Simulation summary

Compound; Space group; Functional; V/N [Å^3/atom]; experiment
MgSc2O; R-3m; DFT (LDA); 16.3; -
orthorhombic intermetallic MnFe2Pb3; Cmmm; DFT-PBEsol; 19.2; -
trigonal magnesium manganese bromide MgMnBr6; P312; AM05; 24.9; -
tetragonal titanium nitride Ti4N5; I4/m; GFN1-xTB (tight binding); 9.4; -
NiWSb2; P63/mmc; MACE-MPA-0 (machine-learned potential); 19.2; -
orthorhombic intermetallic CuAl; Cmcm; PET-OMat-S (machine-learned potential); 13.7; CuAl (C2/m): volume = 14.03 Å³/atom (diffraction)
tetragonal rubidium magnesium phosphide RbMgP; P4/nmm; rSCAN; 26.7; -
orthorhombic intermetallic Fe5Pt4Co; Pmmm; MACE-MPA-0 (machine-learned potential); 13.6; -